formula, symmetry, system, theory, remark, result, observed
CdGePCl, No. 156, -, DFT (LDA), -, cell volume per atom 20 Å^3/atom, -
Sc2GaAlO6, No. 8, -, DFT-PBEsol, -, cell volume per atom 11 Å^3/atom, -
In4Al2B2Sb3As5, Amm2, +2.25% shear strain between [100] and [010], r2SCAN+rVV10, doubtful: the gap is so narrow that the bands may be crossed or inverted, "theoretical direct gap E_g,dir 0.062 eV", -
Ba3ZrTi2O9, No. 99, [100] axis strained uniaxially by +1.2%, DFT-PBEsol, -, cell volume per atom 13 Å^3/atom, -
TiWAl6, No. 123, -, DFT-PBE, -, cell volume per atom 15 Å^3/atom, -
MnCoF4, No. 65, -, PET-OMat-S (machine-learned potential), -, min. optical phonon freq. at Γ (imag. as negative) 18.30 cm^-1, -
In3Sb, No. 25, "biaxial ε_∥ = -1.2%, (100) plane", PET-OMAD-S (machine-learned potential), doubtful: it relaxed to a cell whose proportions differ from the given one's by over 8%, energy relative to the unstrained structure 0.978 meV per atom; average in-plane stress (tensile positive) -0.505 GPa, -
Ba2HfTiSe6, No. 164, -, AM05, -, theoretical energy gap 0.0 eV, -
ScAu2FeO4, No. 12, "biaxial ε_∥ = +0.5%, (001) plane", PBE0, -, largest single-site spin moment (m_max) 4.206 μB, -
zinc-blende CdS, F-43m, +2% uniaxial strain along [111], SevenNet-l3i5 (machine-learned potential), -, cell volume per atom 26 Å^3/atom, unstrained CdS (F-43m): volume = 24.81 Å³/atom (diffraction)
Zr7N4O8, No. 2, -, DFT-PBEsol, -, cell volume per atom 12 Å^3/atom, -
Re3Mn3In2C2, No. 115, -, DFT-PBEsol, not the ground state, cell volume per atom 13 Å^3/atom, -